Computed values

CMoNNb (P3m1, #156), [1-100] axis strained uniaxially by +2%
functional: PBEsol
a-axis lattice constant: 2.944 Å
lattice constant c: 5.729 Å
crystal density: 8.418 g/cc
average distance from each atom to its closest neighbor: 2.193 Å
d_min(Nb–first shell): 2.216 Å
d_max from Nb to its first coordination shell: 2.254 Å

C5HfWZr3 (R3m, #160), [11-20] axis strained uniaxially by -1.5%
functional: PET-OMAD-S (machine-learned potential)
energy relative to the unstrained structure: 3.342 meV/atom
uniaxial stress σ (positive in tension): -5.984 GPa

CrF5Sc (Immm, #71)
functional: MACE-MPA-0 (machine-learned potential)
remark: without LO-TO splitting
ω_max(Γ): 553 cm⁻¹

BrF2NY2 (P-6m2, #187)
functional: HSE06@PBE
calculated E_g (direct): 4.076 eV

SnS2, sheet, +4% uniaxial strain along a shortest lattice vector
functional: PBEsol
energy relative to the unstrained structure: 11.57 meV/atom
uniaxial stress as force per unit width (positive for tension): 2.409 N/m

C5Ge3 (P-43m, #215)
functional: PBE+D3(BJ)
remark: doubtful: it includes the strain energy of another functional's geometry
formation enthalpy: 0.65 eV/atom

GaIn2P3 (Imm2, #44)
functional: PBE+SOC
reciprocal of the direction-averaged inverse hole effective mass: 0.175 m₀

O6Si2SnZn (C2/c, #15), +2.25% equibiaxial strain in (100)
functional: r2SCAN
remark: doubtful
reciprocal of the direction-averaged inverse hole effective mass: 5.225 m₀

O9Pb3Ti2Zr (Cmmm, #65), at a pressure of 5 GPa
functional: r2SCAN
a-axis lattice constant: 5.623 Å
lattice constant b: 16.85 Å
lattice constant c: 3.999 Å
crystal density: 8.351 g/cc
average distance from each atom to its closest neighbor: 2.080 Å
d_min(Pb–first shell): 2.523 Å

lead zirconate titanate 50/50 (Pb2ZrTiO6) (Pmm2, #25)
functional: HSE06
calculated E_g (direct): 3.610 eV

AgCd (Pm-3m)
functional: PBEsol
second-order elastic constant C44: 58.15 GPa
polycrystalline Poisson's ratio ν (Hill average): 0.405

Al2AsGa3P4 (Cm, #8), [001] axis strained uniaxially by +2%
functional: GLLB-SC
remark: doubtful
CBM effective mass: 0.37 m₀

N8Sn3Zr3 (R3, #146)
functional: PET-OMAD-S (machine-learned potential)
cell volume per atom: 15.3 Å3/atom

Ag2O6SiTe (R3, #146)
functional: LDA
formation enthalpy: -1.50 eV/atom

Al2Bi2Li3 (C2/m, #12), -1% equibiaxial strain in (010)
functional: PBE
DOS within ~0.2 eV of E_F: 0.212 states/eV per atom

corundum-type indium sesquioxide
functional: LAK
remark: doubtful: it includes the strain energy of another functional's geometry
formation enthalpy: -2.00 eV/atom
measured: formation enthalpy = -925.92 kJ/mol (α, 298 K)

Pb2HfSnO6 (P4/mmm), at 10 GPa
functional: HSE06
calculated bandgap energy: 3.64 eV

TaSbO5 (P2/m), +2.4% biaxial strain in the (001) plane, other dimensions held
functional: PBEsol
remark: doubtful: the gap is so narrow that the bands may be inverted
CBM effective mass: 0.25 m₀

CuGaTe2 (P4/mmm)
functional: PBEsol
cell volume per atom: 21.9 Å3/atom

geikielite (magnesium titanium trioxide)
functional: rigid-ion Morse (force field)
cell volume per atom: 10.6 Å3/atom
measured: volume = 10.25 Å³/atom (diffraction)

F7MnNa2Tl (Ima2, #46)
functional: PBE+U
cell volume per atom: 15.4 Å3/atom

PbZrO3 (Amm2), +1.5% uniaxial strain along [010]
functional: PBE
calculated bandgap energy: 2.62 eV

Cu5Mg3 (C222, #21), [001] axis strained uniaxially by +2%
functional: PBEsol
a-axis lattice constant: 5.325 Å
lattice constant b: 7.724 Å
lattice constant c: 5.431 Å
crystal density: 5.808 g/cc
average distance from each atom to its closest neighbor: 2.632 Å
d_min(Mg–first shell): 2.615 Å

antimony(III) sulfide (Sb2S3), two-dimensional (2D) nanosheet
functional: PBE
remark: doubtful
reciprocal of the direction-averaged inverse hole effective mass: 0.442 m₀

Re2SSeTe2 (P3m1, #156), cell parameters taken from W2SSeTe2
functional: r²SCAN+rVV10
average distance from each atom to its closest neighbor: 2.539 Å
mean bond length between the Re site and its 6 nearest neighbours: 2.588 Å

ZrGe2Si3N8 (C2)
functional: r2SCAN
calculated E_g (direct): 2.409 eV

Mg4SnSiO8 (P3m1), +1.5% uniaxial strain along [0001]
functional: HSE06@PBE
calculated E_g (direct): 4.642 eV

Au3La2Sb (Pmm2, #25), -0.5% equibiaxial strain in (001)
functional: PBEsol
DOS within ~0.2 eV of E_F: 0.538 states/eV per atom

lead monoselenide (PbSe), two-dimensional (2D) nanosheet, +1% in-plane uniaxial strain perpendicular to the shortest lattice vector
functional: PET-OMat-S (machine-learned potential)
energy relative to the unstrained structure: 0.450 meV/atom
uniaxial stress as force per unit width (positive for tension): 0.304 N/m

B20 GeRu, at a pressure of 1.5 GPa
functional: r2SCAN
cell volume per atom: 14.2 Å3/atom

AlGaInO6Sc (Cm, #8), +0.75% equibiaxial strain in (001)
functional: MACE-MPA-0 (machine-learned potential)
energy relative to the unstrained structure: 1.210 meV/atom
mean in-plane stress σ_∥ (positive = tensile): 2.100 GPa

bismuth iron oxide (BiFeO3) (P4mm, #99), at a pressure of 1 GPa
functional: rev-vdW-DF2
net magnetic moment μ: 0.00 Bohr magnetons per atom
measured: BiFeO3 (perovskite): saturation moment per atom = 0.01 μB (in a saturating field, 5 K, weak ferromagnetism of canted antiferromagnet, epitaxial film, SQUID magnetometry)